Simulation summary

Task: estimate the r2SCAN result for monoclinic TlAg5F6 (space group C2/m).
Answer: formation energy -1.27 eV/atom

Q: What does r²SCAN+rVV10 give for monoclinic Rb2RuCl2F4 (space group C2/m)?
A: The energy above hull is 25 meV/atom, the cohesive energy is 3.87 eV/atom and the density is 3.81 g/cm³.

Task: estimate the r2SCAN result for tetragonal Rh2CoSb (space group I4/mmm).
Answer: computed band gap with spin-orbit coupling 0.00 eV

Task: estimate the r2SCAN result for Cu3Ti2Ta2O12 (space group C2/m).
Answer: sizes of spin moments (with spin-orbit coupling, Cu) 0.65 μB

Task: estimate the r2SCAN result for RaHg4 (space group I4/mmm).
Answer: colour CIELAB (L*) 83, colour CIELAB (a*) -1, colour CIELAB (b*) 6 and colour CIELAB (C*) 6

Task: estimate the r2SCAN result for hexagonal Ca2Zn3Al6 (space group P-62m).
Answer: bulk modulus 66 GPa

Q: What does r²SCAN with spin–orbit coupling give for triclinic BaAs2S4 (space group P1)?
A: The valence spin splitting is 10 meV and the conduction spin splitting is 25 meV.

Q: What does r2SCAN give for orthorhombic CoCu2 (space group Cmcm)?
A: The elastic constant (C11) is 244 GPa, the elastic constant (C12) is 163 GPa, the elastic constant (C13) is 84.8 GPa, the elastic constant (C22) is 258 GPa, the elastic constant (C23) is 104 GPa and the elastic constant (C33) is 294 GPa.

Task: estimate the r²SCAN+U result for tapiolite FeTa2O6.
Answer: sizes of spin moments (with spin-orbit coupling, Fe) 3.49 μB

Task: estimate the r2SCAN result for orthorhombic LaYSc4 (space group Cmcm).
Answer: states at the Fermi level 1.26 per eV per atom

Q: What does r2SCAN give for hexagonal Sc3Ru3GeP2 (space group P-62m)?
A: The permittivity at 633 nm (ε1) is 4.6 and the permittivity at 633 nm (ε2) is 21.

Q: What does r2SCAN give for orthorhombic Eu2RhPdGa4 (space group Amm2)?
A: The volume is 20.1 Å³/atom.

Task: estimate the r²SCAN with spin–orbit coupling result for triclinic La2MoO4(SeO3)2 (space group P-1).
Answer: r2SCAN gap with the coupling 3.64 eV

Q: What does r2SCAN give for tetragonal Sr4Rh3O10 (space group I4/mmm)?
A: The magnetic moment is 0.20 μB/atom.

Q: What does r2SCAN give for hexagonal Ti4InC2Bi (space group P-6m2)?
A: The formation energy is -0.68 eV/atom.

Task: estimate the r2SCAN result for monoclinic Na4Pu3MoN8 (space group Cm).
Answer: mean Bader charge (Na) 0.85 e, mean Bader charge (Pu) 2.05 e, mean Bader charge (Mo) 2.15 e and mean Bader charge (N) -1.46 e

Task: estimate the r²SCAN+rVV10 result for C12H10Br2N2Zn (space group P-1).
Answer: elastic constant (C45) 0.3 GPa, elastic constant (C46) -2.1 GPa and elastic constant (C56) -3.0 GPa

Q: What does r2SCAN give for orthorhombic SrCaAu2 (space group Amm2)?
A: The interband ε2 (3 eV) is 7.3 and the interband ε2 (5 eV) is 4.9.

Task: estimate the r2SCAN result for SrCaInGa (space group F-43m).
Answer: electrons per atom (filled shells, Ga 4p) 2.6 and band centre from the Fermi level (filled shells, Ga 4p) -1.33 eV

Q: What does r2SCAN give for tetragonal ScVPd6 (space group P4/mmm)?
A: The largest spin moment within a sphere is 1.64 μB.

Task: estimate the HSE06 result for tetragonal Cs2RhBr2Cl4 (space group I4/mmm).
Answer: computed least direct gap 0.85 eV

Q: What does r²SCAN+rVV10 give for orthorhombic SrMgSb2 (space group Pnma)?
A: The wavelength (dip in reflectance) is 490 nm and the reflectance (dip in reflectance) is 32 %.

Task: estimate the r2SCAN result for tetragonal MgCo2P2 (space group I4/mmm).
Answer: formation energy -0.58 eV/atom

Q: What does r2SCAN give for C15 NpRu2?
A: The volume is 17.6 Å³/atom.
When NpRu2 (Fd-3m) is measured, the volume is 17.20 Å³/atom (diffraction).